When a (1 0 0)-oriented surface of Sr2Pt4Si3 in I-4m2 (8.3 Å thick film) is calculated with r²SCAN, the D(E) averaged from about 0.2 eV below to about 0.2 eV above EF is 0.516 states/eV per atom.
When Bi substituting for Ge (site 1 of 3) in BaGe2 in Pnma (1 in 32) is calculated with HSE06, the calculated largest spacing between adjacent energy levels near the Fermi level is 0.904 eV and the calculated energy gap between occupied and unoccupied states is 0.000 eV. Experimentally, undoped BaGe2 (orthorhombic, Pnma) has a band gap of 1.0 eV.
We ran MACE-MPA-0 (machine-learned potential) on a neutral Zn vacancy (next to 4 S) in Cd2ZnS2Se in R3 (48-atom cell, from the pure elements) and found that its E_form is 2.25 eV.
When a neutral vacancy on the hydrogen sublattice (6-fold site) in Cs3PdH5 in P4/mbm (simulation box of 36 atoms) is calculated with HSE06, the calculated largest spacing between adjacent energy levels near the Fermi level is 2.634 eV, the calculated energy gap between occupied and unoccupied states is 0.449 eV, the net spin magnetization integrated over the cell is 1 μ_B and the maximum local spin moment is 0.025 μ_B.
We ran AM05 on Zr substituting for Ru in RuAl2 in I4/mmm (1 in 9) (remark: doubtful: it includes the strain energy of another functional's geometry) and found that its substitutional energy is 3.12 eV.
When MgVGe in P4/nmm is calculated with OFR2, the D(E) averaged from about 0.2 eV below to about 0.2 eV above EF is 0.540 states/eV per atom.
When the (110) surface of Sr4ZnIn3 in P4/mmm (8.3 Å film) is calculated with PBEsol, the γ_surf is 0.60 J m-2.
We ran BEEF-vdW on a (1 0 0)-oriented surface of KNaMoO2F4 in P4/nmm (9.0 Å thick film) and found that its calculated E_gap is 1.53 eV.
We ran r²SCAN on gallium incorporated on the aluminum sublattice in La4AgZn2Al in R-3m (1/4 substitution) and found that its D(E) averaged from about 0.4 eV below to about 0.4 eV above EF is 0.902 states/eV per atom.
When a neutral Nb-on-Ti antisite in TiNbCo5Al in P4/mmm (32-atom cell, from the pure elements) is calculated with PBEsol, the E_form is 1.04 eV.
We ran r²SCAN on a (11-20) film of MgIr2Zn6 (about 7 Å thick ({10-10} on the underlying hexagonal axes), with In for the outermost Zn) and found that its work function φ is 4.21 eV.
When Cu2FeGeSe4 in Fmm2 is calculated with BEEF-vdW, the D(E) averaged from about 0.4 eV below to about 0.4 eV above EF is 0.331 states/eV per atom and the maximum local spin moment is 3.016 μ_B.
We ran PBEsol on a neutral Zn-on-Ni antisite (site 1 of 2) in Ni6ZnSn in P-6m2 (24-atom cell) and found that its D(E) averaged from about 0.4 eV below to about 0.4 eV above EF is 1.105 states/eV per atom and its maximum local spin moment is 0.000 μ_B.
When a (10-10)-oriented surface of LaAg3Sb2 in P-3m1 (16.0 Å thick film) is calculated with PBEsol+D3 (remark: doubtful: it includes the strain energy of another functional's geometry), the γ_surf is 1.35 J m-2.
When Pt2AuZn in P4/mmm is calculated with HSE03+SOC, the D(E) averaged from about 0.4 eV below to about 0.4 eV above EF is 0.337 states/eV per atom.
We ran PBEsol on NiSi in Pmmn and found that its a is 2.985 Å, its b-axis lattice constant is 3.249 Å and its lattice constant c is 4.667 Å. Experiment gives NiSi (Pmmn) a = 3.021 Å (synchrotron powder XRD, on the paper's own axes).
When Ti8N4O in P-4m2 is calculated with HSE06, the D(E) averaged from about 0.4 eV below to about 0.4 eV above EF is 0.433 states/eV per atom.
We ran r2SCAN+SOC on lead incorporated on the indium sublattice in BaMgAg2In2 in P-3m1 (12.5% Pb doping) and found that its D(E) averaged from about 0.4 eV below to about 0.4 eV above EF is 0.466 states/eV per atom.
We ran rev-vdW-DF2 on the (100) surface of Ni3GeSi2 in P21/m (11.4 Å film) (remark: doubtful: it includes the strain energy of another functional's geometry) and found that its γ_surf is 1.64 J m-2.
We ran r²SCAN on sodium incorporated on the aluminum sublattice (site 2 of 2) in D022 niobium trialuminide (2.08% Na doping) and found that its a is 3.837 Å, its lattice constant c is 8.635 Å, its average bond length at the dopant site (12 nearest neighbors) is 2.865 Å and its atomic volume change ΔΩ/Ω0 is 0.823 %.
We ran vdW-DF-C09 on phosphorus incorporated on the selenium sublattice in Al2GeSe in I-42d (1/10 substitution) (remark: doubtful: it includes the strain energy of another functional's geometry) and found that its substitutional energy is 1.10 eV.
We ran LDA on the (100) surface of ZrMnGe2 in P4/nmm (11.2 Å film) and found that its D(E) averaged from about 0.2 eV below to about 0.2 eV above EF is 0.707 states/eV per atom and its maximum local spin moment is 3.701 μ_B.
When a (1 0 0)-oriented surface of SrHN in Cmcm (12.9 Å thick film) is calculated with PBEsol, the γ_surf is 0.45 J m-2.
We ran r2SCAN+D3(BJ)-ATM on Sc2AgGa2 in P4/mbm and found that its average volume per atom is 18.6 Å^3/atom.
We ran DD-RSH-CAM on a neutral lithium interstitial in LaOH in F-43m (simulation box of 24 atoms) and found that its calculated largest spacing between adjacent energy levels near the Fermi level is 3.988 eV, its calculated energy gap between occupied and unoccupied states is 0.000 eV and its maximum local spin moment is 0.097 μ_B.
We ran r²SCAN on a slab model of the (101) surface of ScZrSe (about 10 Å thick, orientation given in the ordered crystal's axes, with gallium in place of the outermost scandium) and found that its work function φ is 4.12 eV.
When a (0 0 1)-oriented surface of Ta2Ru in I4/mmm (9.7 Å thick film) is calculated with HSE06 (remark: doubtful: it includes the strain energy of another functional's geometry), the γ_surf is 4.12 J m-2.
When YNi2Cu4 in I4/mmm is calculated with MACE-MPA-0 (machine-learned potential), the lowest ω_opt(Γ) (< 0 if imaginary) is 95.05 cm-1.
We ran r²SCAN on a neutral boron interstitial in ScZrCu10 in Pmmm (24 atoms per supercell, pure elements as reference) and found that its E_form is 0.53 eV.
We ran HSE06 on Y3Au5 in P-62m and found that its enthalpy of formation is -0.85 eV per atom.
We ran r²SCAN on a neutral vacancy on the oxygen sublattice (10-fold site) in SrPuO4 in R-3m (simulation box of 24 atoms) and found that its net spin magnetization integrated over the cell is 10 μ_B and its maximum local spin moment is 3.259 μ_B.
When a neutral Ag vacancy (site 2 of 3) in Ba2Ag4SnGe3 in P-4m2 (40-atom cell) is calculated with HSE06, the D(E) averaged from about 0.4 eV below to about 0.4 eV above EF is 0.443 states/eV per atom.